Computed values

According to PET-OMAD-S (machine-learned potential), monoclinic Y-Zn-Ga-Sn compound Y$_6$Zn$_4$GaSn (space group C2/m) has a bulk modulus of 62 GPa.
According to MS2, cubic Mg-Zr-Pd-Al compound MgZrPdAl (space group F-43m) has a density of states within about 0.2 eV of the Fermi level of 0.433 states/eV per atom and a mean Fermi velocity of 5.197 10⁵ m/s.
At the HSE level, monoclinic calcium tin lead telluride (Ca$_3$Sn$_2$PbTe$_6$) (space group C2/m) (ε$_{biax}$ = +0.5% in the (001) plane) shows a computed smallest direct gap of 0.763 eV, an energy relative to the unstrained cell of 0.438 meV/atom and a mean in-plane stress, positive in tension of 0.425 GPa.
At the r²SCAN level, Cd3Zn3SeTe5 (space group P3m1) shows a mean electron effective mass of 0.13 m_e.
At the r2SCAN+D3(BJ) level, MgAgI3 (space group R-3) shows a volume of 33.3 Å³/atom.
At the GGA-PBEsol level, tetragonal Nb-V-Au compound NbVAu$_2$ (space group P4/mmm) (ε$_{biax}$ = -0.75% in the (110) plane) (remark: without LO-TO splitting) shows a highest zone-center phonon frequency of 217 cm-1.
At the SCAN+rVV10 level, trigonal strontium cobalt oxide (SrCoO$_2$) (space group P3$_1$21) (remark: doubtful: it includes the strain energy of another functional's geometry) shows a formation energy of -2.13 eV/atom.
According to GGA-PBEsol, CsKSe (space group P4/nmm) has an elastic Debye temperature of 137.7 K.
According to HSE, cubic Mg-Sc-Pt-Rh compound MgScPtRh (space group F-43m) has a density of states within about 0.2 eV of the Fermi level of 0.254 states/eV per atom and a mean Fermi velocity of 5.395 10⁵ m/s.
At the HSE06+D3(BJ) level, SnBr2I2 (space group C2/c) (at 4.5 GPa) shows a volume of 30.8 Å³/atom.
According to GGA-PBEsol, CsAuCdSe2 (space group Cmme) (+0.75% biaxial strain in the (001) plane) (remark: without LO-TO splitting) has a highest zone-center phonon frequency of 234 cm-1.
According to GGA-PBEsol, cubic Cd-Ru-Pd-In compound CdRuPdIn (space group F-43m) (remark: without LO-TO splitting) has a highest zone-center phonon frequency of 187 cm-1.
At the PET-OMat-S (machine-learned potential) level, α-BaHfP$_2$O$_8$ (uniaxial strain ∥ [001]: +0.75%) shows an energy relative to the unstrained cell of 0.212 meV/atom and a uniaxial stress, positive in tension of 0.606 GPa.
According to r²SCAN, Ga2AlN3 (space group I-4m2) (-0.75% biaxial strain in the (110) plane) has a lattice constant a of 3.157 Å, a lattice constant c of 13.25 Å, a density of 5.242 g/cm³, a mean distance to the nearest neighbour of 1.916 Å, a shortest distance from Al to its first shell of neighbours of 1.890 Å and a longest distance from Al to its first shell of neighbours of 1.890 Å.
At the SevenNet-0 (machine-learned potential) level, 2H-Au shows a volume of 18.2 Å³/atom. When Au (P63/mmc) is measured, the volume is 17.77 Å³/atom (diffraction).
At the LDA (VWN) level, tetragonal Zr-Zn-Ga compound ZrZnGa$_2$ (space group P4/mmm) (at 1.5 GPa) shows a density of states within about 0.2 eV of the Fermi level of 0.251 states/eV per atom and a mean Fermi velocity of 8.812 10⁵ m/s.
At the PET-OMAD-S (machine-learned potential) level, orthorhombic magnesium copper oxide (MgCu$_2$O$_4$) (space group Pmna) (remark: without LO-TO splitting) shows a highest zone-center phonon frequency of 729 cm-1.
According to HSE, orthorhombic Ta-W-Ni-Cu compound TaWNiCu (space group Pmmm) has a density of states within about 0.2 eV of the Fermi level of 0.542 states/eV per atom, a mean Fermi velocity of 4.950 10⁵ m/s, a shear modulus (Hill average) of 75.16 GPa, a Young's modulus (Hill average) of 203.1 GPa, a Poisson's ratio (Hill average) of 0.351 and a longitudinal speed of sound in a polycrystal of 4.745 km/s.
According to HSE, Fr2TlGaCl6 (space group Fm-3m) (remark: without LO-TO splitting) has a highest zone-center phonon frequency of 283 cm-1.
According to GGA-PBEsol, KBiS2 (space group P-3m1) has a volume of 26.9 Å³/atom. In the lab, KBiS2 (R-3m) shows a volume of 27.18 Å³/atom (293 K, diffraction).
At the WC level, Ca4PbTe5 (space group I4/mmm) (+1.8% shear strain between [100] and [001]) shows a computed smallest direct gap of 1.326 eV.
At the MACE-MPA-0 (machine-learned potential) level, rhombohedral zinc chromium fluoride (ZnCrF$_6$) (space group R-3) (uniaxial strain ∥ [0001]: +2.4%) (remark: without LO-TO splitting) shows a highest zone-center phonon frequency of 562 cm-1.
At the PET-OMat-S (machine-learned potential) level, orthorhombic Zr-Rh-Pd-Cu compound ZrRhPdCu (space group Pmmm) shows a lowest optical phonon at the zone centre (negative if imaginary) of 137.3 cm⁻¹.
According to GFN1-xTB (tight binding), orthorhombic Al$_3$PAs$_2$ (space group Cmc2$_1$) (remark: without LO-TO splitting) has a highest zone-center phonon frequency of 405 cm-1.